An In atom (neighbours O at 2.07, 2.17, 2.21 and 2.24 Å; nearest metal Zn at 2.91 Å; 2.64 Å from the defect) with the most spin in its sphere at an O vacancy (charge +1; the missing O was bonded to 3 In and 2 Zn; nearest metals In at 2.4 Å, Zn at 2.4 Å, In at 2.5 Å, Zn at 2.5 Å and In at 2.6 Å) in amorphous In-Ga-Zn oxide (In:Ga:Zn = 4:1:1) was studied in HSE06 on r²SCAN geometries (remark: a learned potential made the glass; it may ionize in a larger cell; this form is never the stable one in HSE06), where its s-projected atomic spin population (PAW sphere) equals 0.139 electrons, its α minus β p-electron population in the atom's PAW sphere equals 0.062 electrons and its d contribution to the atomic spin moment inside the PAW sphere equals 0.004 electrons.
Within DFT (r2SCAN), a Zn atom (bonded to 5 O; 2.96 Å from the defect) at interstitial H (charge +1; as a hydroxyl; nearest metals Zn at 2.3 Å, In at 2.5 Å, In at 2.6 Å, Ga at 2.8 Å and Zn at 3.0 Å) in amorphous InGaZnO4 (remark: such values missed their lab check; a learned potential made the glass) is found to have a ⁶⁷Zn quadrupolar coupling constant C_Q of -22.9 MHz and a quadrupole asymmetry parameter η of 0.28.
Within RPBE//rev-vdW-DF2, SiH2 adsorbate on Ni-terminated δ-Ni2Si(100) (lattice axes b < a < c) (remark: the same calculation in rev-vdW-DF2 missed its lab check) is found to have an E_form using SiH4 gas and H2 gas as references of -0.76 eV.
An ordered monolayer of the amine C10H6F17N (R-NH2 → RNH2*, R = 1H,1H,2H,2H-perfluorodecyl) on bare monoclinic HfO2(-111) substrate was studied in rev-vdW-DF2 (remark: this kind of calculation missed its lab check), where its preferred areal density based on per-molecule energy (2.29 versus 3.44) equals 2.29 molecules/nm².
Within r²SCAN-D4/SMD//B3LYP-D4 with no outer waters, the aqueous half-reaction [RuO2(H2O)4]²⁺ + 2 H⁺ + 2 e⁻ ⇌ [RuO(H2O)5]²⁺ (remark: the same calculation in ωB97M-V/SMD missed its lab check; the method's mean absolute error on like measurements is 0.26 V) is found to have a standard reduction potential vs. SHE of 1.10 V.
single Cu atom on suspended h-BN monolayer with a tetravacancy centred on one N whose 6 edge atoms are each terminated by one H (as adsorbed) was studied in r²SCAN+rVV10, where its Bader effective charge of Cu, positive for electron loss equals 0.01 e, its local magnetic moment on the Cu atom from Hirshfeld partitioning equals 0.76 Bohr magnetons, its net spin moment equals 1 Bohr magnetons, its nearest-neighbor Cu–N distance equals 2.12 Å and its nearest-neighbor Cu–B distance equals 2.37 Å.
H diffusion along the coincidence interface of Ru(0001) with Ti-terminated TiN(111) (16:13 supercell match, relative rotation 13.9°, with the strain (0.3% and 0.3%) applied to TiN) was studied in DFT (PBEsol) (remark: the same calculation in r2SCAN missed its lab check; an idealized interface), where its ΔE_seg (reference: most stable solute site in bulk Ru, negative = segregation favored) equals -0.50 eV.
The reaction AlCl3* → Al vacancy + AlCl3(g) at a top Al atom (originally bonded to 3 F and 3 O) on fluorine-passivated α-Al2O3(0001) with 10.2 fluorine atoms per nm² (surface: rebuilt, cell area: 1.37 nm²) was studied in HSE06-D3(BJ)//r²SCAN+rVV10 (remark: not checked against measurements; a state may be metastable; the starting site has a lower form; the surface has many rebuilt forms, and lower ones may exist), where its desorption energy (E_des) of the etch product equals 4.47 eV.
Within PBE0-D3(BJ)//ωB97X-D3(BJ), the SbO2⁺ + Cl + 2e⁻ channel in electron ionization of gaseous SbO2Cl (remark: not checked against measurements; a ground state's spin is unsure) is found to have a thermodynamic energy threshold E_thr at 0 K of 12.47 eV.
Within a mean-field microkinetic model on r²SCAN+rVV10//rev-vdW-DF2 (worse than guessing on published processes), the RhF6/Al(N(CH3)2)3/H2 thermal ALD process for RhAl on Al/Rh-terminated RhAl(110) (doses: 10 Pa for 2 s then 100 Pa for 10 s then 100 Pa for 10 s, with 5 s purges) (remark: this model missed its lab check; saturation is unsure, as dense layers rebuild the surface; self-limited growth, off the film's composition, with solid AlF3 favoured; not yet steady) is found to have a net per-cycle Al growth at 100 °C of 0.00 atoms/nm² and a net per-cycle Rh growth at 100 °C of 0.93 atoms/nm².
the prereaction complex for gas-phase formation of MoO2(CH3O)F and HF from MoO2F2 and CH3OH by protonolysis (multiplicity = 1) was studied in PW6B95-D3(BJ)//ωB97X-D3(BJ) (remark: not checked against measurements), where its ΔH_298 with respect to the isolated reactants equals -56.3 kJ mol⁻¹.
the reaction SiCH3* → CH3* + Si* on Co/Si-terminated CoSi(100) precovered with 7.7 O per nm² (slab cell with a surface area of 1.17 nm²) was studied in rev-vdW-DF2 (remark: the layer has a lower arrangement that the search missed; the surface itself rearranges; counts from the reactant's rearranged layer), where its carbon-silicon distance in the activated complex (bond being broken) equals 2.25 Å, its absolute value of the transition-state imaginary frequency, frozen slab equals 252 1/cm, its q_Bader(ads) at the TS equals 0.17 e and its E_ZPE(TS) − E_ZPE(IS) equals -0.05 eV.
An In atom (neighbours O at 2.09, 2.11, 2.15, 2.17 and 2.34 Å; nearest metal Ga at 3.04 Å; 4.82 Å from the defect) at an O vacancy (charge +1; the missing O was bonded to 1 In, 1 Ga and 1 Zn; nearest metals Ga at 2.0 Å, Zn at 2.0 Å, In at 2.9 Å, Ga at 3.1 Å and Ga at 3.2 Å) in amorphous In-Ga-Zn oxide (In:Ga:Zn = 1:2:1) was studied in LAK on r²SCAN geometries (remark: a learned potential made the glass; this form is never the stable one in HSE06), where its s-projected atomic spin population (PAW sphere) equals 0.003 electrons, its α minus β p-electron population in the atom's PAW sphere equals 0.000 electrons and its d contribution to the atomic spin moment inside the PAW sphere equals 0.000 electrons.
The reaction [C2H5O]* + MoCl5 → Cl* + [C2H5O]MoCl4* at a full inhibitor layer of ethanol (bound by EtOH → C2H5O* + ½ H2; 6.7 per nm²), less one molecule per cell, on bare W(110) (1.48 nm² cell) was studied in rev-vdW-DF2//r²SCAN+rVV10 (remark: not checked against measurements; the reference layer relaxed to a lower form; the separated products may be too high), where its energy of the separated products relative to the separated reactants equals -0.28 eV.
Ta3O8 in Pmma, no. 51 was studied in rev-vdW-DF2 (remark: open d shells are described poorly without a U), where its mean atomic volume equals 13.6 Å³/atom. Experimentally, it has a volume of 13.02 Å³/atom (diffraction).
A C atom (bonded to 3 H and Al; one of 2 alike) of intact adsorbed AlMe2F on clean Cu(111) (θ = 1.14 nm⁻²) was studied in r²SCAN+rVV10, where its length of the shortest carbon–hydrogen bond equals 1.09 Å, its max. C-H bond distance equals 1.10 Å, its r(C-Al) equals 1.97 Å and its height above the topmost non-hydrogen atom of the adsorbate-free surface equals 3.0 Å.